* NaBaSrO6I in R3: MACE-MPA-0 (machine-learned potential) formation energy -1.81 eV/atom
* 18R-ZnS in R3m: DFT (PBEsol) (remark: without LO-TO splitting) highest zone-center phonon frequency 338 cm-1; vs measured: ZnS (F-43m): highest zone-centre phonon 276.9 cm⁻¹ (inelastic neutron scattering at room temperature)